Computed values

PBEsol predicts that Pb3Be3S2Se4 (space group Cm, #8) has a formation energy per atom of -0.5 eV/atom.
LAK gives CsNa2TaTeSe3 (space group Cm, #8) (remark: doubtful: it includes the strain energy of another functional's geometry) a formation energy per atom of -1.1 eV/atom.
r2SCAN predicts that ordered YP0.25As0.25Sb0.5 (space group P2/m, #10) has a formation energy per atom of -1.6 eV/atom.
PBEsol gives Ba2IrZnSe6 (space group Fm-3m, #225) a formation energy per atom of -0.8 eV/atom.
PBEsol gives Mg2Pd2TeSeO12 (space group C2) a formation energy per atom of -1.2 eV/atom.
vdW-DF2 gives Ba3ScAlO6 (space group Cmmm, #65) (remark: doubtful: it includes the strain energy of another functional's geometry) a formation energy per atom of -3.3 eV/atom.
RPA@r²SCAN predicts that cubic perovskite CsMgF3 (initial symmetry I4/mcm) has a formation energy per atom of -3.5 eV/atom.
RPA@r²SCAN gives ZnPd2In (space group P4/mmm, #123) (remark: doubtful: it includes the strain energy of another functional's geometry) a formation energy per atom of -0.6 eV/atom.
optB88-vdW predicts that ordered AgGaS1.5Te0.25Se0.25 (space group P1, #1) (remark: doubtful: it includes the strain energy of another functional's geometry) has a formation energy per atom of -0.6 eV/atom.
MACE-MPA-0 (machine-learned potential) predicts that IrPtCo3Al5 (space group P4mm, #99) has a formation energy per atom of -0.7 eV/atom.
PBEsol gives WTiNb2O8 (space group Cm, #8) a formation energy per atom of -2.6 eV/atom.
PBEsol predicts that Ag4PtCu3 (space group C2/m, #12) has a formation energy per atom of 0.1 eV/atom.
LDA gives Cu3Tl2SeS (space group R3m) (remark: doubtful: it includes the strain energy of another functional's geometry) a formation energy per atom of -0.2 eV/atom.
r²SCAN+D3(BJ) gives MoPtSe3Te (space group Cm, #8) a formation energy per atom of -0.3 eV/atom.
r²SCAN+rVV10 predicts that FeCoB2 (space group Amm2) (remark: doubtful: it includes the strain energy of another functional's geometry) has a formation energy per atom of -0.3 eV/atom.
MACE-MPA-0 (machine-learned potential) predicts that Fe2PtNiN (space group P4/mmm, #123) has a formation energy per atom of -0.2 eV/atom.
PBEsol predicts that FeCo4Sn (space group C2/m, #12) has a formation energy per atom of 0.1 eV/atom.
PBEsol gives HfZrRuNi (space group P4mm) a formation energy per atom of -0.5 eV/atom.
r2SCAN gives Sc3In3WO12 (space group R3) a formation energy per atom of -2.8 eV/atom.
PBEsol gives Cd2HgS2Te (space group Cm, #8) a formation energy per atom of -0.4 eV/atom.
Experiment gives AsS (C2/c) a formation enthalpy of -33.6 kJ/mol (at 298 K, by fluorine bomb calorimetry). HSE06+D3(BJ) predicts that AsS (space group C2/c, #15) (remark: doubtful: it includes the strain energy of another functional's geometry) has a formation energy per atom of -0.2 eV/atom.
HSE06 predicts that CaIrSn2 (space group Cmcm, #63) (remark: doubtful: it includes the strain energy of another functional's geometry) has a formation energy per atom of -0.7 eV/atom.
r²SCAN-L predicts that Lu4PdPtAl2 (space group Pmm2, #25) (remark: doubtful: it includes the strain energy of another functional's geometry) has a formation energy per atom of -0.7 eV/atom.
SCAN+rVV10 gives Li2InBS4 (space group Aem2, #39) (remark: doubtful: it includes the strain energy of another functional's geometry) a formation energy per atom of -1.0 eV/atom.